First-principles data

AlO6Pr2Ti (R-3), +1% [0001] uniaxial strain, lateral dimensions fixed by DFT (r2SCAN) => largest on-site spin moment 2.142 μB
ZrCrN2 (P-3m1) by HSEsol (remark: not the ground state) => largest on-site spin moment 2.367 μB
F6Li2MnNa (P21/c) by DFT (r2SCAN) => largest on-site spin moment 3.750 μB
HfO8Ti2V (Cm), under biaxial strain of +1.5% in the (001) plane by PBE+U => largest on-site spin moment 1.054 μB
ScNiSi (Pnma) by DFT-PBE => largest on-site spin moment 0.000 μB
β-Fe2PO5 (I41/amd) by DFT-PBE => largest on-site spin moment 3.556 μB; vs experiment: Fe2PO5 (Pnma): ordered moment 4.22 μB (for Fe, the larger of two iron sites, at 12.1 K)
MnO8Tl2V2 (P4bm) by PBE+U => largest on-site spin moment 2.790 μB
MoO5V, 2D slab by DFT-PBEsol (remark: doubtful) => largest on-site spin moment 0.329 μB